Calculated properties

| compound | symmetry | system | functional | remark | result | observed |
|---|---|---|---|---|---|---|
| anatase IrO2 | I41/amd | (110) surface, 8.2 Å film | r2SCAN+D3(BJ) | - | surface energy 2.01 J/m² | - |
| t-ZrO₂(100) surface | - | 9.0 Å slab | HSE06@PBE | - | ionization energy 6.27 eV | - |
| LaCo2Ge2 | I4/mmm | - | DFT-r2SCAN | - | density of states within about 0.4 eV of the Fermi level 0.780 states/eV per atom | - |
| CuGaPCl | I2₁2₁2₁ | Si-for-Ga substitution (Si_{Ga}), doped with 12.5% silicon | DFT-PBE | doubtful | net spin moment of the cell 0.089 μB; largest spin moment on one atom 0.008 μB | - |
| face-centered cubic Co | - | Ru substitutional (Ru_{Co}), doped with 6.25% ruthenium | DFT-PBE | - | lattice constant a 3.550 Å; mean distance from the doped site to its 12 nearest neighbours 2.547 Å; change in volume per atom 2.521 % | - |
| P-AuBr | - | - | rev-vdW-DF2 | - | calculated smallest direct gap 1.376 eV | - |
| MoB₂ | P6₃/mmc | neutral B vacancy (V_{B}) (site 2 of 3), calculated in a cell of 48 atoms | DFT-r2SCAN | - | mean outward shift of the defect site's first shell of neighbours -0.045 Å; largest shift of a host atom 0.045 Å | - |
| SnSi₂Ge₃ | I4̄m2 | neutral Ge-on-Si antisite (Ge_{Si}), 30-atom supercell, elemental reference states | DFT-r2SCAN | doubtful: it includes the strain energy of another functional's geometry | formation energy -0.07 eV | - |
| SrSnP | P4/nmm | neutral Sr vacancy (V_{Sr}), calculated in a cell of 24 atoms | DFT-PBE | doubtful: the average over energy may be far from the value at the Fermi level itself, and can even change the other way | density of states within about 0.4 eV of the Fermi level 0.308 states/eV per atom | - |
| WMoTe4 | P-3m1 | Sb substituting for Te (site 3 of 4), 1 in 24 | rVV10 | - | substitution energy 1.03 eV | - |
| wurtzite InP | - | - | DFT-PBE | - | volume 26.4 Å³ per atom | InP (F-43m): volume = 25.41 Å³/atom (diffraction) |
| Pt4Se5Te3 | P3m1 | neutral Pt-on-Te antisite (site 2 of 3), 36-atom cell | PBE+D3(BJ) | - | mean outward shift of the defect site's first shell of neighbours -0.100 Å; largest shift of a host atom 0.247 Å | - |
| AlB2 | P6/mmm | (11-20) surface, 4.5 Å film | DFT-PBEsol | - | mean distance to the nearest neighbour 1.905 Å; distance between the film's outermost nuclei 3.262 Å; shortest distance between two atoms 1.652 Å | - |
| AgSnTeSe | R3m | (11-20) surface, 8.4 Å film | DFT-PBE | - | calculated band gap 0.25 eV | - |
| CuAl₇(110) surface | Pmmm | 4.6 Å slab | MACE-MPA-0 (machine-learned potential) | - | surface energy 0.71 J/m² | - |
| B2 MgSc | Pm3̄m | neutral Mg-on-Sc antisite (Mg_{Sc}), Mg-rich case, periodic cell with 32 atoms | DFT (LDA) | doubtful: it includes the strain energy of another functional's geometry | formation energy 0.03 eV | - |
| L12 PtFe₃(111) surface | Pm3̄m | 6.5 Å slab | MEAM (force field) | - | surface energy 2.32 J/m² | - |
| Li₆MnCl₈ | Fm3̄m | - | DFT-HSE06 | - | calculated band gap 5.45 eV | - |
| In₄GaBi₅(100) surface | I4̄m2 | 4.8 Å slab | DFT-PBE | - | ionization energy 4.39 eV | - |
| GaAl₇N₈ | Cm | neutral N vacancy (V_{N}) (site 2 of 8), calculated in a cell of 32 atoms | DFT-HSE06 | doubtful | net spin moment of the cell 0.000 μB; largest spin moment on one atom 0.000 μB | - |
| stishovite (SiO₂) | P4₂/mnm | (001) surface plane, 4.0 Å slab | non-SCC DFTB (tight binding) | - | surface energy 2.45 J/m² | SiO2 (amorphous): mean surface energy = 0.26 J/m² (296 K, total surface energy (enthalpy), heat of solution) |
| MoReS₄ | C2/m | freestanding sheet, 1 layer thick | PET-MAD-S 1.6 (machine-learned potential) | doubtful: it includes the strain energy of another functional's geometry | formation energy -0.68 eV per atom | - |
| thortveitite (Sc₂Si₂O₇) | - | (110) surface plane, 5.1 Å slab | DFT-PBEsol | - | surface energy 1.04 J/m² | - |
| AlB2-type HfB₂(112̄0) surface | - | 6.3 Å slab | DFT-PBEsol | - | mean distance to the nearest neighbour 1.986 Å; distance between the film's outermost nuclei 4.818 Å; shortest distance between two atoms 1.743 Å | - |
| Ge₅SiN₈ | Pm | Ga-for-Ge substitution (Ga_{Ge}) (site 1 of 5), sublattice concentration 1/10 | WC | doubtful | net spin moment of the cell 0.013 μB; largest spin moment on one atom 0.074 μB | - |
| PtSeTe | P3m1 | (11-20) surface, 9.8 Å film | DFT-PBE | - | surface energy 0.74 J/m² | - |
| zircon-type ScAsO₄ | I4₁/amd | - | DFT-r2SCAN | - | volume 11.5 Å³ per atom | - |
| AlTaN2O | Cc | neutral Al vacancy, 40-atom cell | DFT-HSE06 | - | calculated widest gap near the Fermi level 1.829 eV; calculated gap between filled and empty levels 0.504 eV; net spin moment of the cell 3 μB; largest spin moment on one atom 0.584 μB | - |
| Al₄In₂PAs₅ | Pm | - | SCAN | doubtful: it includes the strain energy of another functional's geometry | formation energy -0.52 eV per atom | - |
| CeFeSi | P4/nmm | - | DFT-PBE | doubtful | density of states within about 0.2 eV of the Fermi level 1.419 states/eV per atom; spin polarisation near the Fermi level 50.01 % | - |
| LiScTe₂(112̄0) surface | R3m | 4.6 Å slab | DFT-HSE06 | - | ionization energy 6.13 eV | - |
| Ge2BiSb3Te8 | Pm | - | rev-vdW-DF2 | - | lattice constant a 7.457 Å; lattice constant b 4.294 Å; lattice constant c 14.04 Å; density 6.534 g/cm³; mean distance to the nearest neighbour 2.984 Å; β of the conventional cell 100.2 ° | - |